Compound  Space group  Functional  Formation enthalpy [eV per atom]  experimental value
cubic cobalt diselenide  -  r²SCANh  -0.36  formation enthalpy -105.5 kJ/mol (298.15 K, selected mean of calorimetric and electrochemical cell values)
CsTmCdTe3  Cmcm  optB86b-vdW  -1.08  -
β-pyrochlore RbOs2O6  -  HSE06, corrected for spin-orbit coupling  -1.11  -
In4(P2S6)3  P21/c  r²SCAN0  -0.53  -
columbite calcium metaniobate  -  r2SCAN meta-GGA  -3.13  formation enthalpy -2664 kJ/mol (powder, 298.15 K)
Sr4V2O4(Se2O5)(SeO3)4  Fdd2  revTPSS  -1.77  -
BaEr2ZnO5  Pnma  DFT-LDA  -3.29  -
aluminum oxide hydroxide (AlO(OH))  Pmn2_1  LAK  -2.46  AlO(OH) (γ, boehmite, Cmcm): formation enthalpy -236.09 kcal/mol (298 K)
Mo2BC  Cmcm  r²SCAN+D4  -0.32  -
CrB-type scandium monosilicide  -  PET-OMATPES (a learned potential that was trained on r²SCAN), at its own relaxed structure and not DFT's  -0.85  -
D0a NbNi3  -  HSEsol  -0.27  formation enthalpy -130 kJ/mol (give or take 0.049, by calorimetry)
MgCu2-type CaAl2  -  r2SCAN meta-GGA  -0.36  formation enthalpy -100 kJ/mol, or -0.346 eV/atom
monoclinic arsenic(III) telluride  -  PBE+D3  -0.01  formation enthalpy -37.656 kJ/mol (298.15 K)
perovskite potassium trifluoronickelate  -  r²SCAN+rVV10  -2.68  -
Co2MnSn  Fm-3m  PBE0  -0.16  formation enthalpy -62.41 kJ/mol (powder, 298 K, high-temperature direct synthesis calorimetry)
antimony sulfide bromide (SbSBr)  Pnma  GGA-PBE  -0.45  -